First-principles data

crystal  space group  case  functional  remark  average volume per atom [Å^3/atom]  measured
ScNiF6  #148  at 1.5 GPa  PET-OMat-S (machine-learned potential)  -  12.9  -
AlBN2  #160  at 1.5 GPa  PBEsol  -  8.1  -
Pt7Te  #225  -  GFN1-xTB (tight binding)  -  17.3  -
Mg2InSbN4  Pmn21  -  PBEsol  -  13.9  -
Mn4Co3Ni  #123  -  HISS  doubtful  14.6  -
CuAlSe2  P3m1  -  LDA  -  21.0  CuAlSe2 (I-42d): volume 21.54 Å³/atom (diffraction)
Ag2ZnSiSSe3  #8  -  PBEsol  -  22.6  -
Cs2SnHgBr6  R-3  -  HSEsol  -  35.7  -
BaSrCuO2Se  #139  +1.5% biaxial strain in the (001) plane  HSE06  -  19.4  -
Pt3Cu  P63/mmc  -  r²SCAN+rVV10  -  14.4  -
ordered FrCl0.25Br0.75  #221  -  r²SCAN+SOC  -  50.5  -
VRuPdAu  Pmmm  -  r2SCAN  doubtful  14.9  -